{"formula": "Na2S", "sg": "Pmm2", "xc": "r2SCAN", "calculated Eg [eV]": 2.23}
{"formula": "TlSrSe2", "sg": "R-3m", "case": "nonmagnetic calculation", "xc": "r2SCAN+rVV10", "calculated Eg [eV]": 0.00}
{"formula": "Cs2MgHgF6", "sg": "Fm-3m", "xc": "HSE06", "calculated Eg [eV]": 5.04}
{"formula": "BaSrSF2", "sg": "P4/nmm", "xc": "HSE06", "calculated Eg [eV]": 4.34}
{"formula": "PtCuAl", "sg": "P63/mmc", "xc": "r2SCAN", "calculated Eg [eV]": 0.00}
{"formula": "CsNaHg2S3", "sg": "Pmm2", "xc": "HSE06", "calculated Eg [eV]": 1.63}
{"formula": "(SCl3)2(S2O7)", "sg": "C2", "xc": "r2SCAN+D4", "calculated Eg [eV]": 2.85}
{"formula": "Mg3BN3", "sg": "P63/mmc", "xc": "HSE06", "calculated Eg [eV]": 2.53}
{"formula": "Ag2MnO4Cl", "sg": "P4/nmm", "xc": "HSE06", "calculated Eg [eV]": 0.69}
{"formula": "SrOs2O7", "sg": "I4/mmm", "xc": "r2SCAN", "calculated Eg [eV]": 0.00}
{"formula": "KBiF6", "sg": "Fm-3m", "xc": "PBE0", "calculated Eg [eV]": 6.65}
{"formula": "Be3(SO4)2Cl2", "sg": "C2221", "xc": "HSE06", "calculated Eg [eV]": 7.82}
{"formula": "GdRuBeB3", "sg": "Cmmm", "xc": "r2SCAN", "calculated Eg [eV]": 0.00}
{"formula": "EuNi4Au", "sg": "F-43m", "xc": "r2SCAN", "calculated Eg [eV]": 0.00}
{"formula": "Ac2MnPdO6", "sg": "Fm-3m", "xc": "HSE06", "calculated Eg [eV]": 0.00}
{"formula": "Hg2CdZnPo4", "sg": "I-42m", "xc": "HSE06", "calculated Eg [eV]": 0.00}
{"formula": "ZnInTe2Br", "sg": "I-42d", "xc": "HSE06", "calculated Eg [eV]": 2.14}
{"formula": "Li3Hf4As5", "sg": "P-3m1", "xc": "HSE06", "calculated Eg [eV]": 0.00}
{"formula": "beta-Rh2O3", "xc": "DD-r2SCANH with spin-orbit coupling", "calculated Eg [eV]": 1.58, "experimental value": "band gap = 1.2 eV (III)"}
{"formula": "RbBi2IF6", "sg": "C2", "xc": "DD-r2SCANH with spin-orbit coupling", "calculated Eg [eV]": 3.70}
{"formula": "Li12Cu5Al3", "sg": "P4mm", "case": "no spin", "xc": "PBE", "calculated Eg [eV]": 0.00}
{"formula": "MgBe4TeSe4", "sg": "I-4", "xc": "HSEsol", "calculated Eg [eV]": 3.24}
{"formula": "Li2MgSiO4", "sg": "I-42m", "xc": "r2SCAN", "calculated Eg [eV]": 5.57}
{"formula": "BaGa2Se4", "sg": "Cccm", "xc": "HSE06", "calculated Eg [eV]": 2.85}
{"formula": "CsPaSe3", "sg": "Pm-3m", "xc": "r2SCAN+rVV10", "calculated Eg [eV]": 1.07}
{"formula": "TlHgF3", "sg": "Pm-3m", "xc": "HSE06", "calculated Eg [eV]": 3.28}
{"formula": "Na2BeSi3", "sg": "Pmma", "xc": "HSE06", "calculated Eg [eV]": 0.00}
{"formula": "δ-Ni2Si", "xc": "r2SCAN", "calculated Eg [eV]": 0.00, "experimental value": "band gap = 0 eV (metallic, no gap)"}
{"formula": "KH3PO4Cl", "sg": "P3", "xc": "r2SCAN", "calculated Eg [eV]": 6.15}
{"formula": "VMoO5", "sg": "P4/n", "xc": "HSE06+D3", "calculated Eg [eV]": 1.74, "experimental value": "band gap = 1.6 eV (photoacoustic spectroscopy)"}
{"formula": "BaBiO2Cl", "sg": "P-4m2", "xc": "HSE06", "calculated Eg [eV]": 4.27, "experimental value": "BaBiO2Cl (Cmcm): band gap = 3.71 eV (powder, UV-vis diffuse reflectance)"}
{"formula": "RbAlSb2", "sg": "P42/mnm", "xc": "r2SCAN+rVV10", "calculated Eg [eV]": 1.01}